Computed values

Calculations on ZnAg in P4/nmm with WC yield an average DOS within approximately ±0.2 eV of the Fermi level of 0.257 states/eV per atom. With PBEsol, we obtain for NiPdIn4 in P4/mmm a bulk modulus B of 93 GPa. With WC, we obtain for Y2AgAuTe in P-6m2 (at 6 GPa) a theoretical bandgap of 0.0 eV. With CHGNet 0.3.0 (machine-learned potential), we obtain for Ba2AuIn3 in Cm (-3% (001) biaxial strain) (remark: without LO-TO splitting) a highest-frequency Γ mode without LO–TO splitting of 78 1/cm. Calculations on PtSeSO8 in Cm with rVV10 (remark: doubtful: it relaxed to a cell whose proportions differ from the given one's by over 8%) yield an isotropic shear modulus μ (Hill approximation) of 10.23 GPa, a Young's modulus E in the Hill approximation of 26.41 GPa, a Γ-point frequency of the computational cell's topmost phonon branch of 1252 1/cm, a PtS2O8–PtSe2O8 mixing energy (C2/m endmembers as reference) of 2.840 meV/atom and an isotropic Poisson ratio (VRH) of 0.291. Calculations on ScInAl2N4 in P-4m2 (under biaxial strain of +2.4% in the (100) plane, other dimensions fixed) with r2SCAN yield a theoretical lowest direct bandgap of 2.129 eV. With PET-MAD-S 1.6 (machine-learned potential), we obtain for NiSi in Pmmn (+3% shear strain between [010] and [100]) (remark: without LO-TO splitting) a highest-frequency Γ mode without LO–TO splitting of 427 1/cm. Experimentally, NiSi (Pnma) has a highest zone-centre phonon of 398 cm⁻¹ (film, Raman scattering at room temperature). Calculations on Ag2Hg2P2Se5S3 in P1 with PBEsol yield a direction-averaged hole mass mh (harmonic mean) of 0.781 m₀, an isotropic shear modulus μ (Hill approximation) of 16.73 GPa, a Young's modulus E in the Hill approximation of 43.35 GPa, a Γ-point frequency of the computational cell's topmost phonon branch of 508.7 1/cm, an AgHgPS4–AgHgPSe4 mixing energy (Pc endmembers as reference) of 2.984 meV/atom and an isotropic Poisson ratio (VRH) of 0.296. With r2SCAN, we obtain for AgGa7 in Fm-3m a wavenumber of the lowest-lying optical phonon at the Brillouin zone centre (negative if imaginary) of 17.81 1/cm. With r2SCAN, we obtain for LaGa2Cu3O6 in C2/m an effective mass of electrons of 0.54 m₀. Calculations on InAl3As3P in P3m1 with LAK yield a theoretical lowest direct bandgap of 1.700 eV. Calculations on PbZnCd2Se2Te2 in Cm with HSE06 yield an effective mass of electrons of 0.22 m₀. With BEEF-vdW, we obtain for SrAg2GaAl in Imm2 an average DOS within approximately ±0.2 eV of the Fermi level of 0.432 states/eV per atom. With HSEsol, we obtain for GaAl5NAs5 in P3m1 a theoretical lowest direct bandgap of 0.564 eV and a direction-averaged hole mass mh (harmonic mean) of 0.258 m₀. With MACE-MPA-0 (machine-learned potential), we obtain for SnHg3ZnS5 in R3m a V/N of 27 Å³/atom. Calculations on Hf2TaW2N5 in P3m1 (keeping the Ti2TaW2N5 lattice) with PBEsol yield an average DOS within approximately ±0.2 eV of the Fermi level of 0.242 states/eV per atom.